crystal & symmetry & system & method & remark & result & measured \\
\hline
Hg1 Pb1 Se1 Te1 & R3m & - & GGA-PBE & - & unit-cell edge length a 4.423 Å; unit cell dimension c 21.16 Å; mass per unit volume 8.537 g/cm³; mean nearest-neighbour (NN) spacing 3.002 Å & - \\
Ir2 Mo3 Pt2 W1 & Pmm2 & under uniaxial strain of +2.4% in the [010] direction & GGA-PBEsol & - & unit-cell edge length a 4.410 Å; lattice parameter b 5.602 Å; unit cell dimension c 4.830 Å; mass per unit volume 17.34 g/cm³; mean nearest-neighbour (NN) spacing 2.724 Å; distance from molybdenum to the closest atom in its first coordination shell 2.723 Å & - \\
Cd2 Hg2 Te5 Zn1 & R3m & (0001) in-plane biaxial strain of +0.75% & GGA-PBE & - & unit-cell edge length a 4.665 Å; unit cell dimension c 56.45 Å; mass per unit volume 6.224 g/cm³; mean nearest-neighbour (NN) spacing 2.821 Å; distance from cadmium to the closest atom in its first coordination shell 2.862 Å; d_max from Cd to its first coordination shell 2.869 Å & - \\
O3 W1 & P-42_1m & (001) in-plane biaxial strain of +1% & GGA-PBE & - & unit-cell edge length a 7.723 Å; unit cell dimension c 3.869 Å; mass per unit volume 6.672 g/cm³; mean nearest-neighbour (NN) spacing 1.814 Å; distance from tungsten to the closest atom in its first coordination shell 1.810 Å; d_max from W to its first coordination shell 2.077 Å & unstrained O3 W1 (P21/c): density = 7.16 g/cm³ (crystalline, approximate) \\
YScN2 & P4/mmm & - & GGA-PBEsol & - & unit-cell edge length a 3.314 Å; unit cell dimension c 4.674 Å; mass per unit volume 5.236 g/cm³; mean nearest-neighbour (NN) spacing 2.337 Å & - \\
Ge1 Ni2 Si1 & P2_1 & (001) in-plane biaxial strain of -1.6% & GGA-PBEsol & - & unit-cell edge length a 4.513 Å; lattice parameter b 4.453 Å; unit cell dimension c 4.722 Å; mass per unit volume 7.637 g/cm³; mean nearest-neighbour (NN) spacing 2.348 Å; distance from nickel to the closest atom in its first coordination shell 2.323 Å & - \\
Hg3 Mg5 S4 Se4 & R3m & (0001) in-plane biaxial strain of -3% & GGA-PBE & - & unit-cell edge length a 4.080 Å; unit cell dimension c 84.66 Å; mass per unit volume 4.764 g/cm³; mean nearest-neighbour (NN) spacing 2.527 Å; distance from magnesium to the closest atom in its first coordination shell 2.460 Å; d_max from Mg to its first coordination shell 2.595 Å & - \\
Fe3 Ni3 O8 & Imm2 & under uniaxial strain of +0.8% in the [001] direction & GGA-PBEsol & doubtful & unit-cell edge length a 5.591 Å; lattice parameter b 5.724 Å; unit cell dimension c 8.213 Å; mass per unit volume 5.959 g/cm³; mean nearest-neighbour (NN) spacing 1.891 Å; distance from oxygen to the closest atom in its first coordination shell 1.860 Å & - \\
In2 S1 Se1 & R3m & (0001) in-plane biaxial strain of +2.25% & PBE+D3(BJ) & - & unit-cell edge length a 4.049 Å; unit cell dimension c 24.05 Å; mass per unit volume 4.971 g/cm³; mean nearest-neighbour (NN) spacing 2.619 Å; distance from indium to the closest atom in its first coordination shell 2.576 Å; d_max from In to its first coordination shell 2.800 Å & - \\
I2 Mg1 & - & sheet & r²SCAN & - & unit-cell edge length a 4.181 Å; mean nearest-neighbour (NN) spacing 2.932 Å; thickness excluding van der Waals radii 3.328 Å & - \\
Ge1 Mg2 N4 Si1 & Pc & under 5 GPa & GGA-PBEsol & - & unit-cell edge length a 5.033 Å; lattice parameter b 5.334 Å; unit cell dimension c 8.205 Å; mass per unit volume 3.912 g/cm³; mean nearest-neighbour (NN) spacing 1.829 Å; distance from magnesium to the closest atom in its first coordination shell 2.036 Å & - \\
Ba1 Cs2 Ge1 I6 & P4/mmm & under 1.5 GPa & GGA-PBE & - & unit-cell edge length a 6.291 Å; unit cell dimension c 12.37 Å; mass per unit volume 4.199 g/cm³; mean nearest-neighbour (NN) spacing 3.280 Å; average nearest-neighbor distance at the 6-coordinate Ba site 3.200 Å & - \\
In2 N7 Sc5 & R-3m & - & GGA-PBE & - & unit-cell edge length a 3.246 Å; unit cell dimension c 55.06 Å; mass per unit volume 5.478 g/cm³; mean nearest-neighbour (NN) spacing 2.271 Å & - \\
Na2PdC2 & P-3m1 & - & r²SCAN & - & unit-cell edge length a 4.432 Å; unit cell dimension c 5.244 Å; mass per unit volume 3.284 g/cm³; mean nearest-neighbour (NN) spacing 1.946 Å; distance from sodium to the closest atom in its first coordination shell 2.609 Å; d_max from Na to its first coordination shell 2.609 Å & a = 4.464 Å (powder diffraction) \\
Al1 As6 Ga7 P2 & R3 & (0001) in-plane biaxial strain of +2.4% & GGA-PBEsol & - & unit-cell edge length a 9.933 Å; unit cell dimension c 11.73 Å; mass per unit volume 5.101 g/cm³; mean nearest-neighbour (NN) spacing 2.413 Å; distance from arsenic to the closest atom in its first coordination shell 2.437 Å; d_max from As to its first coordination shell 2.549 Å & - \\
La2 Ni1 O10 Ti3 & I-4m2 & - & GGA-PBEsol & - & unit-cell edge length a 3.786 Å; unit cell dimension c 25.81 Å; mass per unit volume 5.745 g/cm³; mean nearest-neighbour (NN) spacing 1.972 Å & - \\
WSTe & P-6m2 & - & PBE+D3(BJ) & - & unit-cell edge length a 3.312 Å; unit cell dimension c 12.97 Å; mass per unit volume 9.258 g/cm³; mean nearest-neighbour (NN) spacing 2.572 Å; distance from tellurium to the closest atom in its first coordination shell 2.701 Å; d_max from Te to its first coordination shell 2.701 Å & - \\
K4PtNiH4 & P4/mmm & -2% uniaxial strain along [110] & GGA-PBEsol & - & unit-cell edge length a 3.991 Å; unit cell dimension c 12.02 Å; mass per unit volume 3.594 g/cm³; mean nearest-neighbour (NN) spacing 2.072 Å; distance from nickel to the closest atom in its first coordination shell 1.565 Å; d_max from Ni to its first coordination shell 1.565 Å & - \\
Co1 In2 O4 & Fd-3m & - & PBE+U & - & unit-cell edge length a 9.052 Å & - \\
hcp Li & - & - & GGA-PBE & - & unit-cell edge length a 3.030 Å; unit cell dimension c 5.068 Å; mass per unit volume 0.572 g/cm³; mean nearest-neighbour (NN) spacing 3.030 Å & a = 3.09 Å (hcp, 78 K), density = 0.544 g/cm³ (hcp, 78 K, X-ray diffraction) \\
Gd6Pt13Ge4 & Im-3m & - & PBE+U & - & unit-cell edge length a 9.609 Å & - \\
Cd3 S2 Se1 & C2/m & (001) in-plane biaxial strain of -3.6% & GGA-PBEsol & - & unit-cell edge length a 16.28 Å; lattice parameter b 3.739 Å; unit cell dimension c 8.014 Å; mass per unit volume 6.688 g/cm³; mean nearest-neighbour (NN) spacing 2.629 Å; distance from selenium to the closest atom in its first coordination shell 2.641 Å & - \\
GeSe2 & - & sheet & GGA-PBEsol & - & unit-cell edge length a 3.560 Å; mean nearest-neighbour (NN) spacing 2.552 Å; thickness excluding van der Waals radii 3.025 Å; distance from selenium to the closest atom in its first coordination shell 2.552 Å; d_max from Se to its first coordination shell 2.552 Å & - \\
N4 V3 W1 & P-3m1 & - & GGA-PBEsol & - & unit-cell edge length a 2.749 Å; unit cell dimension c 10.76 Å; mass per unit volume 9.258 g/cm³; mean nearest-neighbour (NN) spacing 2.064 Å & - \\